First-principles data

As measured, CuBS2 (I-42d) has an optical gap of 3.61 eV (at an unstated temperature, by diffuse reflectance, on a powder).
Q: What does GGA-PBEsol give for CuBS2 in I-42d?
A: The computed smallest direct gap is 1.634 eV.

Q: What does HSE give for KLaSSe in R3m?
A: The computed smallest direct gap is 3.599 eV and the hole mass (harmonic mean over directions) is 0.714 m_e.

Task: estimate the HSE result for ZnAl4As4S in R3m (+0.8% biaxial strain in the (0001) plane).
Answer: computed smallest direct gap 2.296 eV

Task: estimate the HSE06@PBE result for ordered Mg0.5Cd0.5S0.5Se0.5 in P3m1 (at 3 GPa).
Answer: computed smallest direct gap 2.838 eV

Task: estimate the r²SCAN result for CsTaF6 in Fm-3m.
Answer: computed smallest direct gap 7.295 eV

Experimentally, unstrained MgGeO3 (Pbca) has an optical gap of 5.68 eV (polycrystal, 295 K, diffuse reflectance).
Q: What does HSE give for ilmenite-type MgGeO3 in R-3 (-3% uniaxial strain along [0001], other dimensions held)?
A: The computed smallest direct gap is 6.126 eV.

Task: estimate the LDA result for ordered Al0.5In1.5GeS in C2.
Answer: computed smallest direct gap 0.226 eV

When unstrained LiO (P63/mmc) is measured, the optical gap is 3.0 eV (powder, 295 K, UV/Vis diffuse reflectance).
Task: estimate the r²SCAN0 result for LiO in P-6m2 (+3% shear strain between [0001] and [11-20]).
Answer: computed smallest direct gap 5.844 eV

Task: estimate the HSE result for AlBN2 in P-4m2.
Answer: computed smallest direct gap 4.465 eV

Q: What does r²SCAN give for RbScTe2 in P-3m1?
A: The computed smallest direct gap is 1.479 eV.

Task: estimate the HSE result for Al2InGaNSb3 in Amm2.
Answer: computed smallest direct gap 0.817 eV and hole mass (harmonic mean over directions) 0.437 m_e

Task: estimate the HSE result for ordered Sc0.25Ga0.5Al0.25N in Amm2 (+0.75% uniaxial strain along [100]).
Answer: computed smallest direct gap 3.889 eV

In the lab, unstrained Ag2ZnSiS4 (Pc) shows an optical gap of 3.28 eV.
Task: estimate the SCAN+rVV10 result for wurtz-stannite Ag2ZnSiS4 (+2% biaxial strain in the (001) plane).
Answer: computed smallest direct gap 1.691 eV

Q: What does M06-SX give for FrNa2AsS4 in I-42m?
A: The computed smallest direct gap is 3.585 eV.

Q: What does HSE12 give for KLi2Sb in R-3m?
A: The computed smallest direct gap is 1.375 eV and the hole mass (harmonic mean over directions) is 0.311 m_e.

Task: estimate the PBE0 result for YAgS2 in C2.
Answer: computed smallest direct gap 4.020 eV

Q: What does HSE give for ordered Ga0.75Al0.25Sb in P3m1?
A: The computed smallest direct gap is 0.759 eV.

Q: What does HSE give for ordered Pb2CdSe2.5Te0.5 in P-3m1?
A: The computed smallest direct gap is 0.927 eV.

In experiments on unstrained InSe (rhombohedral, R3m), the smallest direct gap is 1.35 eV.
Task: estimate the PBEsol+D3 result for rhombohedral InSe (+1.5% shear strain between [1-100] and [0001]).
Answer: computed smallest direct gap 0.218 eV

Task: estimate the HSE06+D3(BJ) result for Sc4O4I3Br in Cm.
Answer: computed smallest direct gap 3.392 eV

Q: What does HSE give for ordered Sr0.5Ca0.5Sc2O4 in F-43m (+0.75% biaxial strain in the (110) plane)?
A: The computed smallest direct gap is 5.733 eV, the energy relative to the unstrained cell is 1.130 meV/atom and the mean in-plane stress, positive in tension is 1.765 GPa.

In the lab, InGaZnO4 (R-3m) at ambient pressure shows a band gap of 3.27 eV (powder, optical gap).
Task: estimate the LDA result for InGaZnO4 in R3m (at 4 GPa).
Answer: computed smallest direct gap 1.361 eV

Task: estimate the DD-RSH-CAM result for SiSe2 in I-42d (at 6 GPa).
Answer: computed smallest direct gap 2.666 eV

Q: What does LDA give for GeS2 in P42/nmc?
A: The computed smallest direct gap is 1.089 eV.